Computed values

OFR2 run on FeCoPd2As2 (P-4m2, No. 115) (remark: doubtful) finished: net magnetic moment = 0.2 μB/atom
LDA run on Ga3Al2As4Sb (Cm, No. 8) finished: mean electron effective mass = 0.04 m_e
HISS run on α-V2O5(1 0 0) surface, 5.3 Å slab (remark: doubtful: it includes the strain energy of another functional's geometry) finished: surface energy = 0.3 J/m2
r2SCAN run on RuB(1 1 0) surface (I4_1md, No. 109), 5.0 Å slab finished: density of states within about 0.2 eV of the Fermi level = 0.717 states/eV per atom
LDA run on Na2ZnSnS4 (I-42m) finished: volume = 23 Å³/atom
BEEF-vdW run on Rb2PdH4 (P42/mnm), (100) surface, 8.7 Å film (remark: doubtful: it includes the strain energy of another functional's geometry) finished: surface energy = 0.2 J/m2
LDA run on VPt3 (Pm-3m, No. 221) finished: net magnetic moment = 0.3 μB/atom; vs measured: saturation moment per atom 0.025 μB (4.2 K, high-field magnetization to 150 kOe)
MS-PBEl run on Mg4GaPb (P4/mmm, No. 123) finished: volume = 25 Å³/atom
PBEsol run on Ta5Ru(1 0 0) surface (C2/m, No. 12), 9.7 Å slab finished: work function = 4.1 eV
HSE06 run on FeCoNi4(1 1 0) surface (Pmm2, No. 25), 6.0 Å slab finished: density of states within about 0.2 eV of the Fermi level = 0.302 states/eV per atom, largest spin moment on one atom = 3.330 μB
HISS run on Nb4MoSi3 (C2/c, No. 15), chromium-for-molybdenum substitution, 1/4 substitution finished: density of states within about 0.4 eV of the Fermi level = 0.424 states/eV per atom
PBEsol run on KYIn2Cl6 (R3), Sr substituting for Y, 1 in 4 finished: net spin moment of the cell = 1 μB, largest spin moment on one atom = 0.317 μB
HSE12 run on HfZr4PtS12 (C2/m) (remark: doubtful: it includes the strain energy of another functional's geometry) finished: energy of mixing from Zr2PtS6 and HfZr2S6 in the P-31m structure = 5.211 meV/atom
HSE06 run on Sc5Bi3S (P6_3/mcm, No. 193) finished: bulk modulus = 79 GPa
PBEsol run on PtAg3 (Pm-3m, No. 221), gallium-for-silver substitution, 1/24 substitution finished: density of states within about 0.4 eV of the Fermi level = 0.274 states/eV per atom
LDA run on YAu2Si2 (I4/mmm, No. 139) finished: density of states within about 0.4 eV of the Fermi level = 0.250 states/eV per atom